Computed values

In experiments on AgSbO3 (Fd-3m), the volume is 13.44 Å³/atom (298 K, diffraction). We ran optB86b-vdW on ilmenite silver antimonate (#148) and found that its volume is 14 Å³ per atom.
When Fe3Ni3P2 (#5) is calculated with r²SCAN, the volume is 11 Å³ per atom.